Formula & Space group & Case & Functional & Remark & top zone-centre optical mode [cm^-1] & measured \\
\hline
hexagonal close-packed Ru & - & -1.6% isotropic strain within the (101̄0) plane & PET-OMat-S (machine-learned potential) & without LO-TO splitting & 273 & - \\
tetragonal LiCuH₂ & I4̄2d & - & MACE-MPA-0 (machine-learned potential) & without LO-TO splitting & 1372 & - \\
hexagonal PbTe & P6₃/mmc & -3% isotropic strain within the (0001) plane & CHGNet 0.3.0 (machine-learned potential) & without LO-TO splitting & 74 & unstrained PbTe (Fm-3m): highest zone-centre phonon 31.7 cm⁻¹ (a transverse optical mode, at 300 K) \\
orthorhombic ordered Mo₀.₇₅W₀.₂₅Si₂ & Immm & - & MACE-MPA-0 (machine-learned potential) & without LO-TO splitting & 394 & - \\
cubic BN & F4̄3m & -1.5% uniaxial deformation along [111] & CHGNet 0.3.0 (machine-learned potential) & without LO-TO splitting & 780 & unstrained BN (zinc blende (cubic), F-43m): highest zone-centre phonon 1056 cm⁻¹ (Raman scattering) \\
rutile SnO2 & P42/mnm & -0.75% uniaxial strain along [001] & GGA-PBE & without LO-TO splitting & 708 & unstrained SnO2 (rutile, P42/mnm): highest zone-centre phonon 779.5 cm⁻¹ (powder, 80 K, Raman spectroscopy) \\
wurtzite GaP & - & +0.5% uniaxial deformation along [112̄0] & GFN1-xTB (tight binding) & without LO-TO splitting & 314 & unstrained GaP (F-43m): highest zone-centre phonon 364.2 cm⁻¹ (far-infrared ellipsometry) \\
A15 Ti₃Ir & - & -2.4% uniaxial deformation along [111] & r2SCAN meta-GGA & without LO-TO splitting & 328 & - \\
cubic NaAg₂ & Fd3̄m & at p = 2.5 GPa & GGA-PBE & doubtful; without LO-TO splitting & 225 & - \\
orthorhombic Ba₃HfTi₂O₉ & Cmmm & - & MACE-MPA-0 (machine-learned potential) & without LO-TO splitting & 743 & - \\
cubic AgAu₃ & Pm3̄m & with the lattice vectors of CuAu₃ & r2SCAN meta-GGA & without LO-TO splitting & 185 & - \\
trigonal ordered Cd₀.₅Zn₀.₅Te & P3m1 & - & GGA-PBEsol & without LO-TO splitting & 173 & - \\
trigonal ordered In₀.₅Ga₀.₅As & P3m1 & with the lattice vectors of InGaSb₂ & GGA-PBEsol & without LO-TO splitting & 182 & - \\
SnSiO4 & I41md & - & MACE-MPA-0+D3(BJ) (machine-learned potential) & without LO-TO splitting & 866 & - \\
HfWS8 & P422 & - & GGA-PBE & without LO-TO splitting & 374 & - \\
cubic CuCd & Pm3̄m & biaxially strained by +1.5% in the (001) plane, cell otherwise fixed & PET-OMat-S (machine-learned potential) & without LO-TO splitting & 144 & - \\